Simulation summary

Calculations on IrNiCoCu intermetallic [P3m1, trigonal] with r2SCAN meta-GGA yield a calculated density of 12.74 g/cm^3, a mean nearest-neighbour (NN) spacing of 2.493 angstrom, a unit cell dimension a of 2.612 angstrom, a lattice constant c of 8.239 angstrom and an average distance from the Ni site to its 12 nearest neighbors of 2.546 angstrom.
With r2SCAN+D3(BJ), we obtain for C8H6N2O2Se4 [P-1, triclinic] (ε_biax = -0.8% in the (100) plane) (remark: doubtful) a unit cell dimension a of 4.738 angstrom.
With GLLB-SC, we obtain for AgHF2 [P63/mmc, hexagonal] (ε_biax = +2.4% in the (0001) plane) (remark: doubtful: the differences between the cells may be largely numerical noise or rounding) a directionally averaged hole effective mass (harmonic mean) of 3.772 m_0.
Calculations on Fe4STe3 [P4mm] with r2SCAN+rVV10 (remark: doubtful) yield an average volume per atom of 21.3 Å3/atom.
With DFT (PBEsol), we obtain for SrTa2O6 [P-31m] (-1.2% biaxial strain in the (10-10) plane) a theoretical band gap of 4.33 eV. Experiment gives unstrained SrTa2O6 (orthorhombic, Pnma) a band gap of 4.4 eV.
With MACE-MPA-0 (machine-learned potential), we obtain for ScHfIrCo intermetallic [F-43m, cubic] an average volume per atom of 16.5 Å3/atom.
Calculations on C6H6ClN [P21/m, monoclinic] with HSE06+D3(BJ) yield a theoretical E_g (direct) of 4.901 eV.
With HSE06 hybrid DFT, we obtain for Rb2O (rubidium oxide) [R-3m, rhombohedral] a theoretical band gap of 1.28 eV.
With HSE06 hybrid DFT, we obtain for Co5Cu intermetallic [P-6m2, hexagonal] a N(E) within ~0.2 eV of E_F of 0.288 states/eV per atom, a degree of spin polarisation around E_F of -21.88 % and a largest local magnetic moment (spin contribution) of 2.096 μB.
With MEAM (force field), we obtain for MoPt3 intermetallic [P63/mmc, hexagonal] a Hill shear modulus of 72.03 GPa, an E_VRH of 198.6 GPa, a relative energy vs. the Pmmn polymorph of 34.44 meV per atom, a Hill-averaged Poisson ratio of 0.379, a polycrystalline longitudinal sound velocity of 4.396 km/s and a polycrystalline shear wave velocity of 1.944 km/s.
With DFT (PBEsol), we obtain for CaMg5As4 (calcium magnesium arsenide) [P-3m1, trigonal] a minimum optical phonon frequency ω_min at the Γ point (imaginary modes negative) of 64.24 cm^-1.
Calculations on Au2AgSn6 [C2/m] with DFT (PBEsol) yield a N(E) within ~0.2 eV of E_F of 0.416 states/eV per atom.
Calculations on an ultrathin sheet of As2Sb2STe5 with rev-vdW-DF2 yield an electron affinity of 4.38 eV.
With r2SCAN meta-GGA, we obtain for IrF4 (iridium fluoride) [Fdd2, orthorhombic] (at 2.5 gigapascals) a unit cell dimension a of 9.155 angstrom, a length of lattice vector b of 9.708 angstrom, a lattice constant c of 5.440 angstrom, a calculated density of 7.369 g/cm^3, a mean nearest-neighbour (NN) spacing of 1.924 angstrom and a min. Ir–1NN distance of 1.874 angstrom. In experiments on IrF4 (Fdd2), a = 9.25 Å (296 K, X-ray powder diffraction, on the paper's own axes).
With r2SCAN meta-GGA, we obtain for CB4Cl6O [R3m, rhombohedral] (strained +4.5% in shear between [0001] and [11-20]) (remark: doubtful: the result may have an error that comes from the set-up or the analysis) a m_e* of 3.07 m_0.
Calculations on CaIn [Pm-3m] (on the lattice of CaLi) with HSE12s+SOC yield a theoretical band gap of 0.00 eV.